Computed values

r²SCAN+D4 predicts that MgHg4S5 in P3m1 (P3m1 order with 10% unlike pairs) (remark: doubtful: it includes the strain energy of another functional's geometry) has an enthalpy of formation of -0.5 eV atom⁻¹. r2SCAN predicts that LiTaTe2 in P6_3/mmc (remark: without LO-TO splitting) has a highest-frequency Γ mode without LO–TO splitting of 342 cm⁻¹. WC predicts that MgAg2Zn in P4/mmm (on the lattice of MgAg2Sn) has a density of electronic states g(E) within roughly 0.2 eV on either side of the Fermi level of 0.317 states/eV per atom. MACE-MPA-0 (machine-learned potential) gives Ba4PtSI2 in P2/m a volume of 40 Å³ per atom. AM05 gives Bi3AlO in Pm-3m a volume of 23 Å³ per atom. HSE06 gives cobalt niobate (CoNb2O6) in C2/m a maximum site-projected spin moment of 2.698 μ_B. SevenNet-l3i5+D3(BJ) (machine-learned potential) predicts that MgAgAlSe3 in Cc has a S-wave velocity of the polycrystalline material of 1.782 km/s and a Debye temperature (elastic) of 205.2 K. PBEsol predicts that Ni9ZnAs2 in P4/mmm (remark: without LO-TO splitting) has a highest-frequency Γ mode without LO–TO splitting of 292 cm⁻¹. In the lab, CB4Cl6O (R3m) at ambient pressure shows a volume of 22.69 Å³/atom (292 K, diffraction). r²SCAN+D3(BJ) predicts that CB4Cl6O in R3m (at a pressure of 4 GPa) has a volume of 18 Å³ per atom. r2SCAN predicts that Sc4AsO4 in I4/m has an enthalpy of formation of -3.0 eV atom⁻¹. BEEF-vdW gives TaHf5O12 in C2/m (remark: doubtful: it includes the strain energy of another functional's geometry) an enthalpy of formation of -3.4 eV atom⁻¹. LDA predicts that Na2BeGeSb2 in P3m1 has a volume of 24 Å³ per atom. PET-MAD-S 1.6 (machine-learned potential) predicts that Nb3Ru4Sn in R-3m has a volume of 16 Å³ per atom. r2SCAN gives strontium arsenide (Sr3As2) in P-3m1 (remark: doubtful: it relaxed to a cell whose proportions differ from the given one's by over 8%) a reciprocal of the direction-averaged inverse hole effective mass of 0.488 m_0, a Hill-averaged shear modulus GH of 12.58 GPa, a Young's modulus (Voigt–Reuss–Hill average) of 32.58 GPa, an elastic constant C11 of 65.35 GPa and an elastic constant C12 of 30.62 GPa. HSE06 gives Pb2HgS2Cl2 in C2/m a computed band gap Eg of 2.8 eV. PBEsol gives orthoenstatite magnesium metasilicate a maximum distance from Si to its first-shell neighbors of 1.689 Å. SevenNet-l3i5+D3(BJ) (machine-learned potential) predicts that cadmium diarsenide (CdAs2) in I4_122 has a volume of 25 Å³ per atom. r2SCAN predicts that Mo3Sb7 in Im-3m (-1% uniaxial strain along [001]) has a ρ of 8.536 g/cm^3, an average distance from each atom to its closest neighbor of 2.807 Å, a shortest bond length from Mo to its first coordination sphere of 2.793 Å, a maximum distance from Mo to its first-shell neighbors of 3.059 Å and an average transverse strain of 0.327 %. HSE06 predicts that PbHfS3 in R-3 has a strong-absorption onset (α = 10 μm⁻¹) of 2.793 eV, a reflectivity at 589 nm of 26.43 %, an optical constant n at 589 nm of 3.116, an extinction coefficient κ (λ = 589 nm) of 0.000, an optical constant n at 193 nm of 1.859 and an extinction coefficient κ (λ = 193 nm) of 1.548. GW (G0W0@PBE) predicts that LaYScAlO6 in R3 (-1.5% strain applied along the [11-20] axis) has a computed Eg (direct) of 6.512 eV. PET-OMat-S+D3(BJ) (machine-learned potential) gives Mg7S2Se2Te3 in R3m a lowest zone-centre optic mode frequency (negative when imaginary) of 19.74 cm⁻¹. r2SCAN gives BaSrTiRuO6 in F-43m (+1.5% strain applied along the [111] axis) a volume of 12 Å³ per atom. vdW-DF-C09 predicts that WMoO6 in R3m (-0.5% biaxial strain in the (0001) plane) has a reciprocal of the direction-averaged inverse hole effective mass of 1.580 m_0. rev-vdW-DF2 gives Sn5SSe5Te4 in P3m1 (+2% biaxial strain in the (0001) plane, other dimensions held) a computed band gap Eg of 0.0 eV. v2-sregTM gives Hf3TiRh4Si4 in Pm a density of electronic states g(E) within roughly 0.4 eV on either side of the Fermi level of 0.639 states/eV per atom. PBEsol predicts that AuAg2Bi4 in C2/m (on the lattice of AuAg2Sn4) has a bulk modulus B of 124 GPa. r²SCAN+D3(BJ) gives Sc2In2SeS5 in Cm an enthalpy of formation of -1.5 eV atom⁻¹. r2SCAN predicts that Ca3Cu2O5 in Immm (+1% isotropic strain within the (010) plane) has a computed band gap Eg of 0.0 eV. When Y2S3 (P21/m) is measured, the volume is 23.57 Å³/atom (293 K, diffraction). r2SCAN gives yttrium sulfide (Y2S3) in Ia-3 a volume of 26 Å³ per atom. PET-OMat-S (machine-learned potential) gives Sc4Te3S4 in C2/m a bulk modulus B of 53 GPa. PBEsol gives Y2PbSi in Amm2 (lattice parameters set to Y2SiGe values) a computed band gap Eg of 0.0 eV. AM05 predicts that boron antimonide (BSb) in P4_2/mnm has a computed Eg (direct) of 0.884 eV.